Computed values

crystal & symmetry & case & measured & method & remark & V/N [A^3/atom] \\
\hline
nickel copper oxide (NiCu3O6) & Cmmm, no. 65 & - & - & CHGNet 0.3.0 (machine-learned potential) & - & 10 \\
AsIn4NP2 & P3m1, no. 156 & - & - & WC & - & 24 \\
Y3Co2Zn4 intermetallic & P-6, no. 174 & - & - & PET-OMat-S (machine-learned potential) & - & 19 \\
CCa6Mg2N & P4/mmm, no. 123 & under 1 GPa pressure & - & r2SCAN & - & 26 \\
strontium stannate (SrSnO3) & Imma, no. 74 & uniaxial strain ∥ [010]: +2.4% & unstrained SrSnO3 (Pnma): volume = 13.07 Å³/atom (diffraction) & MACE-MPA-0 (machine-learned potential) & - & 14 \\
rock-salt HgTe & Fm-3m & - & HgTe (F-43m): volume = 33.50 Å³/atom (diffraction) & MACE-MPA-0 (machine-learned potential) & - & 29 \\
nickel gallium phosphide (Ni5GaP) & P4/mmm, no. 123 & - & - & HSE12s+SOC & - & 11 \\
CdGeO8Zn5 & Immm, no. 71 & - & - & PBEsol+D3(BJ) & - & 11 \\
Fe6CoPt2Ni3 & P4mm & - & - & PBEsol & - & 12 \\
GeF4 & C2/c & - & GeF4 (I-43m): volume = 16.50 Å³/atom (diffraction) & rev-vdW-DF2 & - & 15 \\
SSe2 & C2, no. 5 & - & - & rev-vdW-DF2 & doubtful: it relaxed to a cell whose proportions differ from the given one's by over 8% & 25 \\
Pd2CuSn & P4/mmm & at 6 GPa & - & HSE06 & - & 15 \\